First-principles data

Calculations on the sodium indium sulfide NaInS2 in R-3m, no. 166 ((0001)-plane biaxial strain: +3%) with DFT-PBEsol yield an ε_s of 17.
With DFT-PBEsol, we obtain for the Ti-Zn compound TiZn2 in Fd-3m, no. 227 (geometry optimized from trigonal R32) a net magnetic moment μ of 0.4 μB/atom.
With MACE-MPA-0 (machine-learned potential), we obtain for the gallium scandium arsenide GaSc2As3 in Cmcm, no. 63 (P = 6 GPa) a volume of 22 Å^3/atom.
With DFT-PBEsol, we obtain for the indium aluminum gallium nitride In2Al2GaN5 in C2, no. 5 a conduction-band effective mass of 0.17 m₀.
Calculations on the titanium molybdenum nitride TiMo3N4 in P2/m, no. 10 ((001)-plane biaxial strain: +1.6%) with DFT-r2SCAN yield a N(E) within ~0.2 eV of E_F of 0.442 states/eV per atom, an E(ε) − E(0) of 9.785 meV atom⁻¹ and a ⟨σ_∥⟩ (tension positive) of 9.903 GPa.
With DFT-HSE06, we obtain for Pb5S2Se3 in C2/m, no. 12 a theoretical E_g^dir of 0.873 eV.
With DFT-PBEsol, we obtain for the hafnium vanadium nitride HfV2N3 in P-3m1, no. 164 (remark: doubtful) a D_calc of 9.457 g/cm³.
Calculations on InAlN2 in P3m1 (on the lattice of ScAlN2) with PBE0 yield a theoretical E_g^dir of 2.609 eV. In the lab, Al0.5In0.5N (alloy, wurtzite, P63mc) shows an optical gap of 2.56 eV (film, sputtered on sapphire, degenerate n-type 10^20-10^21 cm-3, Burstein-Moss shifted).
With DFT-PBEsol, we obtain for Co2ZrSnH6 in Amm2 (-0.8% biaxial strain in the (001) plane) a net magnetic moment μ of 0.0 μB/atom.
Calculations on Pb2SeS in P4/mmm, no. 123 (+0.8% [001] uniaxial strain) with CHGNet 0.3.0 (machine-learned potential) yield a volume of 29 Å^3/atom.
Calculations on the aluminum lead niobium oxide AlPb2NbO6 in Amm2, no. 38 (Amm2 site ordering, fraction of unlike pairs = 67%) with DFT-PBE yield a polycrystalline longitudinal sound velocity of 4.933 km/s, a transverse wave speed c_T in a polycrystalline solid of 2.238 km/s and a Debye temperature derived from elastic moduli of 322.6 K.
Calculations on HgCdSSe in R3m, no. 160 ((0001)-plane biaxial strain: -2%) with SCAN yield an E(ε) − E(0) of 6.379 meV atom⁻¹ and a ⟨σ_∥⟩ (tension positive) of -1.983 GPa.
With DFT-r2SCAN, we obtain for the hafnium titanium oxide HfTiO4 in Pmc2_1, no. 26 ((100)-plane biaxial strain: -1.5%) an orientationally averaged effective hole mass (harmonic average) of 3.992 m₀, an E(ε) − E(0) of 1.269 meV atom⁻¹ and a ⟨σ_∥⟩ (tension positive) of -0.618 GPa.
Calculations on the lead fluoride PbF2 in Fm-3m, no. 225 with WC yield a frequency of the lowest Γ-point optical mode (negative values denote imaginary frequencies) of 117.6 cm-1.
With DFT-PBEsol, we obtain for the gallium aluminum nitride GaAl2N3 in P6_3mc, no. 186 (remark: without LO-TO splitting) a top zone-centre optical mode of 837 cm-1.
With MACE-MPA-0 (machine-learned potential), we obtain for GeSi6C6Sn in R3m, no. 160 an elastic stiffness constant C44 of 68.74 GPa, a polycrystalline Poisson's ratio ν (Hill average) of 0.279, a Vickers hardness (empirical model) of 12.36 GPa, a polycrystalline longitudinal sound velocity of 8.044 km/s, a transverse wave speed c_T in a polycrystalline solid of 4.454 km/s and a Debye temperature derived from elastic moduli of 637.9 K.
Calculations on the rubidium cesium copper bromide RbCsCuBr4 in I-4m2, no. 119 with DFT-HSE06 yield a net magnetic moment μ of 0.1 μB/atom.
With DFT-PBE, we obtain for SiGe in P6_3/mmc, no. 194 a N(E) within ~0.2 eV of E_F of 0.371 states/eV per atom, an average Fermi velocity of 11.13 10⁵ m/s, an isotropic shear modulus μ (Hill approximation) of 26.58 GPa, an E_VRH of 70.94 GPa, a total-energy difference E − E_Imm2 of 332.2 meV atom⁻¹ and a polycrystalline Poisson's ratio ν (Hill average) of 0.335.
With DFT-PBEsol, we obtain for HfZr2Ni3Al3 in Amm2 (+0.75% biaxial strain in the (001) plane) a distance from aluminum to the furthest atom in its first coordination sphere of 3.001 Å and a strain component in the direction normal to (001) of -0.651 %.
Calculations on Mg2ZrHfS6 in R3 with DFT-PBE yield a volume of 21 Å^3/atom.
Calculations on the indium chromium manganese oxide InCr2Mn3O9 in P6_3cm, no. 185 with PBE+U yield a unit-cell edge length a of 5.825 Å and a unit-cell parameter c of 11.52 Å.
With PBEsol+D3(BJ), we obtain for Si2N2O in Cmc21 (-1% uniaxial strain along [001]) an E(ε) − E(0) of 1.107 meV atom⁻¹ and a uniaxial stress (+ tensile, − compressive) of -3.078 GPa.
With DFT-PBEsol, we obtain for Si4Ge3Sn in Pm, no. 6 ((001)-plane biaxial strain: -1%) a unit-cell edge length a of 6.501 Å, a b-axis length of 3.940 Å, a unit-cell parameter c of 6.930 Å, a D_calc of 4.199 g/cm³, a mean nearest-neighbour (NN) spacing of 2.386 Å and a shortest Sn–neighbor distance in the first coordination shell of 2.519 Å.
Calculations on SiO2 in P6222 with DFT-HSE06 yield a theoretical E_g^dir of 7.522 eV. Experimentally, SiO2 (P42/mnm) has an optical gap of 8.75 eV (single crystal, 290 K, optical absorption threshold).